Calculated properties

Q: What does HSE06 hybrid DFT give for ordered In0.8Ga0.2N [#87] (ε_[100] = -0.8%, uniaxial)?
A: The calculated bandgap is 1.3 eV.
Measurements on In0.8Ga0.2N (alloy, P63mc) find a band gap of 0.98 eV (film, 10 K, photoluminescence).

Q: What does MGGAC give for ErIrSi3 [I4mm] (-0.8% uniaxial strain along [001])?
A: The calculated bandgap is 0.0 eV.

Task: estimate the DFT (PBEsol) result for K2CuTlF6 [#225].
Answer: calculated bandgap 0.0 eV

Q: What does PBE0 give for ordered MnSe0.5Te0.5 [#8]?
A: The calculated bandgap is 3.1 eV.
Experiment gives MnSe0.5Te0.5 (alloy, P63mc) a band gap of 2.7 eV (film, UV-visible optical transmission).